formula & space group & system & method & remark & result & experiment \\
\hline
scandium antimonide & No. 194 & neutral interstitial Ar atom, 32 atoms/cell & HSE03 & - & mean density of states in a window of roughly ±0.4 eV centred on EF 0.149 states/eV per atom & - \\
CaBi2SnO6 & No. 146 & Ti substitutional on Sn, 1 out of 4 & DFT-HSE06 & - & calculated widest gap in the density of states around EF 4.098 eV; calculated electronic gap between occupied and empty levels 4.098 eV & - \\
Fe2Co2Ge & - & (0001) film, about 12 Å thick (on the ordered crystal's own axes), with Mn for the outermost Fe & DFT-r2SCAN & - & magnetic moment per atom 1.7 μ_B/atom & - \\
(010) ordered Rb0.2K0.8F surface & No. 12 & 7.6 Å thick & DFT-HSE06 & - & E_vac − E_VBM 6.9 eV & - \\
Ti3Nb2C4 & No. 12 & - & DFT-HSE06 & - & mean density of states in a window of roughly ±0.4 eV centred on EF 0.276 states/eV per atom & - \\
CaMgAsO4F & No. 15 & Ge substitutional on As, 1 out of 4 & DFT-PBEsol & - & net spin magnetization integrated over the cell 1 Bohr magnetons; largest single-site spin moment (m_max) 0.391 Bohr magnetons & - \\
Ba5SrTiO8 & No. 71 & - & rigid-ion Morse (force field) & - & incompressibility 61 GPa & - \\
SrRhCoO6 & No. 149 & neutral native Sr interstitial, 27 atoms per supercell, pure elements as reference & TM & doubtful: it includes the strain energy of another functional's geometry & defect formation energy -4.4 eV & - \\
HfMoFe4 & No. 216 & Sc substitutional on Hf, 1 out of 4 & TM & doubtful & net spin magnetization integrated over the cell 28.73 Bohr magnetons & - \\
VO2 & Pbca & - & DFT-PBEsol & - & volume 10 Å³/atom & VO2 (P21/c): volume 9.84 Å³/atom (diffraction) \\
Hf2ZrTi2S10 & C2/m & - & SOGGA & - & directionally averaged hole effective mass (harmonic mean) 0.608 m_0 & - \\
tantalum phosphide & No. 109 & Mn substitutional on Ta, x_Mn = 10% & PBEsol+DMFT & - & largest persistent d-electron local moment in the paramagnet 2.158 Bohr magnetons; highest instantaneous on-site magnetic moment of the d electrons 2.886 Bohr magnetons & - \\
(110) Ra2CaSeO6 surface & No. 225 & 5.9 Å thick & DFT-HSE06 & - & E_vac − E_VBM 5.5 eV & - \\
YMn2Si2 & No. 139 & Cr substitutional on Mn, 1 out of 10 & DFT-HSE06 & doubtful: the cell isn't fully relaxed & mean density of states in a window of roughly ±0.4 eV centred on EF 0.273 states/eV per atom; spin polarization near EF -22.20 %; net spin magnetization integrated over the cell 39.07 Bohr magnetons; largest single-site spin moment (m_max) 4.089 Bohr magnetons & - \\
(110) K2Pd2CoS4 surface & No. 69 & 7.9 Å thick & DFT-r2SCAN & - & work function 4.5 eV & - \\
K2CoF6 & No. 225 & - & DFT-PBEsol & doubtful & volume 15 Å³/atom & - \\
(100) Ac4CoCl5 surface & No. 71 & 8.0 Å thick & DFT-PBEsol & - & surface energy per unit area 0.6 J m-2 & - \\
Mg5S3Se2 & Immm & - & DFT-HSE06 & - & directionally averaged hole effective mass (harmonic mean) 0.553 m_0 & - \\
Cs2SrMnBr6 & P-3m1 & (10-10) surface, 13.3 Å film & DFT-PBEsol & - & electron affinity χ 2.9 eV & - \\
BaHgSe2 & No. 26 & Cd substitutional on Hg (3-fold site), x_Cd = 12.5% & DFT-PBEsol & - & calculated widest gap in the density of states around EF 0.860 eV; calculated electronic gap between occupied and empty levels 0.860 eV & undoped BaHgSe2 (Pmc21): band gap 1.56 eV (optical diffuse reflectance spectroscopy) \\
(11-20) BaPtZnIn surface & No. 160 & 6.7 Å thick & DFT-HSE06 & - & mean density of states in a window of roughly ±0.2 eV centred on EF 0.304 states/eV per atom & - \\
LaAuGa5 & No. 123 & neutral vacancy on the Au sublattice, 28 atoms per supercell, pure elements as reference & DFT-r2SCAN & - & defect formation energy 1.4 eV & - \\
Ru3RhCo5 & No. 42 & - & PBEsol+DMFT & - & largest persistent d-electron local moment in the paramagnet 0.813 Bohr magnetons; highest instantaneous on-site magnetic moment of the d electrons 1.661 Bohr magnetons; QP mass enhancement 1.858 & - \\
Pd4AuAl & C2/m & neutral Au vacancy, 36-atom cell, from the pure elements & DFT-PBEsol & - & defect formation energy 1.7 eV & - \\
Ba3AsPO2Se6 & No. 156 & - & DFT (LDA) & doubtful: it includes the strain energy of another functional's geometry & ΔEf -1.4 eV atom⁻¹ & - \\
ordered Sr0.75Ca0.25O & No. 221 & neutral vacancy on the O sublattice (next to 2 Ca and 4 Sr), 32 atoms/cell & DFT-HSE06 & - & mean radial displacement of the defect's first coordination shell (positive outward) 0.070 angstrom; displacement d_max of the most displaced host atom 0.127 angstrom & - \\
Mn2SSe2 & No. 166 & nanosheet, 2 ML & DFT-HSE06 & doubtful & work function 5.9 eV & - \\
CrRu2Co & No. 123 & neutral Ru-on-Cr antisite defect, 32 atoms per supercell, pure elements as reference & r2SCAN+rVV10 & doubtful & defect formation energy 0.5 eV & - \\
Ti2AgAl3 & P3m1 & - & DFT-PBEsol & - & mean density of states in a window of roughly ±0.2 eV centred on EF 0.714 states/eV per atom; Hill-averaged shear modulus GH 36.85 GPa; Hill-averaged Young's modulus 98.97 GPa; single-crystal elastic constant C11 151.2 GPa; single-crystal elastic constant C12 88.75 GPa; single-crystal elastic constant C13 59.19 GPa & - \\
(100) LaRhPdGa2 surface & No. 129 & 8.7 Å thick & DFT (LDA) & doubtful: it includes the strain energy of another functional's geometry & surface energy per unit area 1.5 J m-2 & - \\
(010) Sc2HfPd3Ge3 surface & No. 38 & 11.6 Å thick & r2SCAN+D3(BJ) & - & surface energy per unit area 2.1 J m-2 & - \\
BiAsS3 & Pnma & (010) surface, 7.5 Å film & DFT-PBEsol & - & E_vac − E_VBM 5.3 eV & - \\